DFT results

1. rhombohedral RbYS$_2$ (space group R$\bar{3}$m): PBE0-1/3 calculated smallest direct gap 5.338 eV
2. rhombohedral CuGePS (space group R3m): hybrid DFT (HSE06) calculated smallest direct gap 0.651 eV
3. cubic ZrOsIrAl (space group F$\bar{4}$3m): TPSS calculated smallest direct gap 0.507 eV
4. orthorhombic Nb$_2$S$_5$ (space group Fdd2): sX-LDA calculated smallest direct gap 1.159 eV
5. AgGaSeTe (space group Cc), at 3 GPa: hybrid DFT (HSE06) calculated smallest direct gap 1.416 eV
6. cubic aluminum phosphide, +1% biaxial (110) strain at constant perpendicular cell length: hybrid DFT (HSE06) calculated smallest direct gap 4.021 eV; vs experimental value: unstrained AlP (zincblende, F-43m): smallest direct gap = 3.62 eV (300 K, excitonic gap, photoluminescence)
7. rhombohedral In$_7$P$_4$As$_3$ (space group R3m): hybrid DFT (HSE06) calculated smallest direct gap 0.881 eV
8. tetragonal BaNaN (space group I4mm): DFT-PBEsol calculated smallest direct gap 0.417 eV
9. Cu3AgCl4 (space group I-42m): r²SCAN+D4 calculated smallest direct gap 0.785 eV
10. monoclinic Sc$_3$In$_2$AlN$_6$ (space group P2/m): DD-PBE0 calculated smallest direct gap 1.651 eV
11. lithium niobite (LiNbO$_2$), +2.4% biaxial (11$\bar{2}$0) strain at constant perpendicular cell length: DFT (LDA) calculated smallest direct gap 1.453 eV
12. chalcopyrite AgAlSe2 (space group I-42d), +2% uniaxial strain along [100]: hybrid DFT (HSE06) calculated smallest direct gap 2.308 eV; vs experimental value: unstrained AgAlSe2 (I-42d): band gap = 2.55 eV
13. KSc2NbO6 (space group R3): hybrid DFT (HSE06) calculated smallest direct gap 5.098 eV
14. TaPO5 (space group P4/nmm), at 5 GPa: hybrid DFT (HSE06) calculated smallest direct gap 5.966 eV
15. tetragonal ZnSiN$_2$ (zinc silicon nitride) (space group I$\bar{4}$2d), (001) in-plane biaxial strain of +0.5%: DFT-PBEsol calculated smallest direct gap 3.318 eV
16. orthorhombic SrSc$_2$O$_4$ (strontium scandate) (space group Cmcm): HSEsol+SOC calculated smallest direct gap 4.492 eV